Simulation summary

| Compound | Symmetry | Case | experimental value | Functional | Remark | Result |
|---|---|---|---|---|---|---|
| Cd₂OSe | Pnma, #62 | - | - | DFT (PBEsol) | - | formation energy -0.72 eV per atom |
| LuOH | R3̄m, #166 | - | - | HSE06 hybrid DFT | - | lowest optical phonon at the zone centre (negative if imaginary) 96.24 cm⁻¹ |
| ordered RbAu₃Se₁.₅S₀.₅ | Cm, #8 | - | - | DFT (PBEsol) | - | hole mass (harmonic mean over directions) 0.360 m_e; shear modulus (Hill average) 6.74 GPa; Young's modulus (Hill average) 17.60 GPa; Poisson's ratio (Hill average) 0.305; longitudinal speed of sound in a polycrystal 1.725 km/s |
| Ca₂MnTeO₆ | Fm3̄m, #225 | - | - | DFT (PBEsol) | not the ground state | formation energy -1.96 eV per atom |
| TiPtZn | Cmcm | - | - | HSE06 hybrid DFT | - | calculated band gap 0.00 eV |
| Sr₆SeSTe₄ | C2/m, #12 | - | - | HSE06 hybrid DFT | - | calculated smallest direct gap 2.649 eV |
| Ba₂Y₂LiAg₃ | I4mm, #107 | -1% uniaxial strain along [001] | - | WC+SOC | - | density of states within about 0.2 eV of the Fermi level 0.919 states/eV per atom |
| Cd₆ZnSe₃Te₄ | R3m, #160 | - | - | TM | - | calculated smallest direct gap 0.447 eV |
| K₅H₄Cl | Immm, #71 | - | - | DFT (PBEsol) | - | lowest optical phonon at the zone centre (negative if imaginary) 44.02 cm⁻¹; mean electronic relative permittivity 2.717; long-wavelength refractive index (mean over directions) 1.648 |
| Rb2CaBr2I2 | I4/mmm | - | - | rev-vdW-DF2 | - | formation energy -2.05 eV per atom |
| CaAg₃Ga₂ | Cmmm, #65 | - | - | r2SCAN meta-GGA | - | lattice constant a 5.301 Å; lattice constant b 9.751 Å; lattice constant c 4.519 Å; density 7.154 g/cm³; mean distance to the nearest neighbour 2.776 Å |
| Ta3Ru | P4/mmm | - | - | DFT (PBEsol) | - | density of states within about 0.2 eV of the Fermi level 0.440 states/eV per atom; mean Fermi velocity 5.533 10⁵ m/s; Drude plasma energy (mean over directions) 5.540 eV; Drude plasma energy (in the basal plane) 5.933 eV; Drude plasma energy (along c) 4.657 eV; resistivity times mean free path, ρλ (mean over directions) 12.24 10⁻¹⁶ Ω m² |
| Pd₅Ag₃ | Cmmm, #65 | +0.8% uniaxial strain along [010] | - | PET-OMAD-S (machine-learned potential) | without LO-TO splitting | highest zone-center phonon 211 cm⁻¹ |
| wakefieldite (YVO₄) | - | - | thermal conductivity = 9.6 W/(m K) (zircon, single crystal, along a, 300 K, undoped), thermal conductivity = 8.9 W/(m K) (in the basal plane, 295 K, quasi-one-dimensional flash method), thermal conductivity = 9.5 W/(m K) (single crystal, along c, undoped, approximate literature average) | PET-MAD-S 1.6 (machine-learned potential) | - | mean lattice thermal conductivity at 300 K 9.105 W/(m K); lattice thermal conductivity across the c axis at 300 K 7.381 W/(m K); lattice thermal conductivity along the c axis at 300 K 12.55 W/(m K); mean lattice thermal conductivity at 300 K with a single isotope of each element 9.119 W/(m K) |
| TiCu₂Ga | P4/mmm, #123 | - | - | DFT (PBEsol) | - | resistivity times mean free path, ρλ (mean over directions) 7.461 10⁻¹⁶ Ω m²; resistivity times mean free path, ρλ (in the basal plane) 10.00 10⁻¹⁶ Ω m²; resistivity times mean free path, ρλ (along c) 4.948 10⁻¹⁶ Ω m²; Poisson's ratio (Hill average) 0.343; longitudinal speed of sound in a polycrystal 5.239 km/s; transverse speed of sound in a polycrystal 2.562 km/s |
| ZrWMoN₂ | Cc, #9 | - | - | r2SCAN meta-GGA | - | electron-phonon coupling constant λ 0.442; electrons' mean free path at 300 K 3.934 nm |
| ZrIn₃ | I4/mmm, #139 | +2.4% biaxial strain in the (001) plane | - | DFT-LDA | - | lowest optical phonon at the zone centre (negative if imaginary) 75.57 cm⁻¹ |
| CsRb₂At₃ | P3̄m1, #164 | -0.5% biaxial strain in the (0001) plane | - | r2SCAN meta-GGA | - | lattice constant a 5.414 Å; lattice constant c 13.45 Å; density 4.541 g/cm³; mean distance to the nearest neighbour 3.823 Å; shortest distance from Cs to its first shell of neighbours 3.946 Å; longest distance from Cs to its first shell of neighbours 3.946 Å |
| CsAlS2 | Ama2 | - | - | HSE06+BSE | - | binding energy of the lowest direct exciton 0.743 eV; refractive index at 589 nm with excitons 1.985 |
| thortveitite (Sc₂Si₂O₇) | C2/m, #12 | +1.2% biaxial strain in the (001) plane | unstrained Sc2Si2O7 (thortveitite, C2/m): refractive index = 1.793 (single crystal, at 589 nm, middle principal value) | HSE06+BSE | - | binding energy of the lowest direct exciton 1.167 eV; energy of the lowest bright exciton 5.719 eV; refractive index at 589 nm with excitons 1.872 |
| Au₂AgIn | P4/mmm, #123 | - | - | DFT (PBEsol) | - | elastic constant C13 112.3 GPa; elastic constant C33 190.9 GPa; elastic constant C44 25.72 GPa; Drude plasma energy (mean over directions) 8.341 eV; Drude plasma energy (in the basal plane) 8.517 eV; Drude plasma energy (along c) 7.979 eV |
| SbGaO₃ | Pcca, #54 | - | - | LDA (VWN) | - | hole mass (harmonic mean over directions) 1.005 m_e |
| BAl3AsSb3 | R3m | - | - | HSE06 hybrid DFT | - | calculated band gap 0.41 eV |
| Mg₂SiO₄ | P3̄m1, #164 | - | Mg2SiO4 (forsterite, Pnma): formation enthalpy = -2173 kJ/mol (298.15 K) | SevenNet-l3i5 (machine-learned potential) | - | formation energy -2.75 eV per atom |
| CdGa₂SnAs₄ | I4̄2m, #121 | - | - | MACE-MPA-0 (machine-learned potential) | - | lowest optical phonon at the zone centre (negative if imaginary) 52.61 cm⁻¹ |
| TaRhIr₂ | P4/mmm, #123 | - | - | r2SCAN meta-GGA | - | volume 14.7 Å³ per atom |
| Ti₃MoW₂Ge₂Si | Amm2, #38 | - | - | DFT (PBEsol) | - | bulk modulus 196 GPa |
| ordered Sc₀.₂₅Al₀.₇₅N | Amm2, #38 | -1.6% uniaxial strain along [010] | - | r2SCAN meta-GGA | - | calculated band gap 3.35 eV |
| Pb5S3Te2 | I-4m2 | - | - | rVV10 | - | volume 35.9 Å³ per atom |
| CsHF | C2/m, #12 | +0.75% uniaxial strain along [100] | - | DFT (PBEsol) | - | volume 22.9 Å³ per atom |
| rutile VO2 | P42/mnm | +1.5% biaxial strain in the (110) plane | - | DFT (PBEsol) | - | density of states within about 0.2 eV of the Fermi level 0.519 states/eV per atom; spin polarisation near the Fermi level 92.13 %; largest spin moment on one atom 0.900 μB; energy relative to the unstrained cell 8.016 meV/atom; mean in-plane stress, positive in tension 8.579 GPa |
| YNbO₄ | P2/c, #13 | - | - | SOGGA11 | - | highest zone-centre vibration of the computed cell 802.3 cm⁻¹ |